Calculations on RhCu₃Al₃ intermetallic in No. 160 with AM05 (remark: doubtful: it includes the strain energy of another functional's geometry) yield a ΔEf of -0.24 eV per atom.
Calculations on Ba3CaGe2O8 in P-3m1 with DFT-PBEsol yield a computed band gap of 4.17 eV.
Calculations on CdRbCl₂Br in No. 123 with BLYP yield a computed lowest direct bandgap of 1.362 eV.
With DFT-PBEsol, we obtain for strontium zirconium titanium nitride (Sr₂ZrTiN₄) in No. 99 a bulk modulus of 122 GPa.
Experiment gives unstrained GaN (P63mc) a volume of 11.52 Å³/atom (diffraction). Calculations on rock-salt GaN ((110)-plane biaxial strain: +0.75%) with DFT-PBEsol yield a volume per atom of 9.5 Å³ per atom.
Calculations on Mn2GeCl6 in C2/m with r²SCAN+rVV10 yield a total magnetic moment per atom of 1.11 μ_B/atom.
Calculations on magnesium cadmium zinc telluride (MgCd₄Zn₂Te₇) in No. 44 (under uniaxial strain of -2% in the [100] direction) with DFT-r2SCAN yield a length of lattice vector a of 4.433 Å, a lattice parameter b of 4.527 Å, a c-axis length of 45.73 Å, a volumetric mass density of 5.420 g/cm³, an average nearest-neighbor distance of 2.750 Å and a shortest bond length from Zn to its first coordination sphere of 2.666 Å.
Calculations on CaAgBi intermetallic in No. 186 (at 4 GPa) with LDA+SOC yield a computed band gap of 0.00 eV.
With DFT-PBEsol, we obtain for hafnium tungsten carbide (Hf₂W₂C₃) in No. 12 a density of electronic states g(E) within roughly 0.2 eV on either side of the Fermi level of 0.388 states/eV per atom.
Calculations on ferrocene (C₁₀H₁₀Fe) in No. 14 (at 2 GPa) with HSE06+D3(BJ) yield a computed lowest direct bandgap of 4.945 eV.
With DFT-PBEsol, we obtain for hafnium gold boride (HfAuB₄) in No. 191 (remark: doubtful: the cell is unstable against strain in DFT) a c11 of 443.2 GPa, a c12 of 104.4 GPa, a c13 of 123.0 GPa, a c33 of 245.9 GPa and a c44 of -193.8 GPa.
With DFT-r2SCAN, we obtain for Al₄Se₃S₂ in No. 12 (at the lattice parameters of In₄Se₃S₂) an average nearest-neighbor distance of 2.484 Å and an average of the 6 shortest interatomic distances from the Al site of 2.811 Å.
With PET-OMat-S (machine-learned potential), we obtain for Ni₂CuSn intermetallic in No. 123 a shear modulus (VRH average) of 56.89 GPa, a polycrystalline Young's modulus (Hill) of 151.2 GPa, a total-energy difference E − E_Fm3̄m of 12.49 meV atom⁻¹, a Poisson's ratio (Hill) of 0.328, a longitudinal wave velocity of the polycrystalline aggregate of 4.885 km s⁻¹ and a transverse elastic wave velocity in the polycrystal of 2.469 km s⁻¹.
With DFT-PBEsol, we obtain for thulium silver selenide (TmAgSe₂) in No. 113 a total magnetic moment per atom of 0.47 μ_B/atom.
Calculations on hafnium lead oxide (Hf₃PbO) in No. 63 with OFR2 yield a computed band gap of 0.00 eV.
With mBEEF, we obtain for scandium aluminum nitride (Sc₉Al₃N₂) in No. 164 ((0001) plane strained biaxially by +3%, remaining dimensions unchanged) a density of electronic states g(E) within roughly 0.4 eV on either side of the Fermi level of 0.817 states/eV per atom.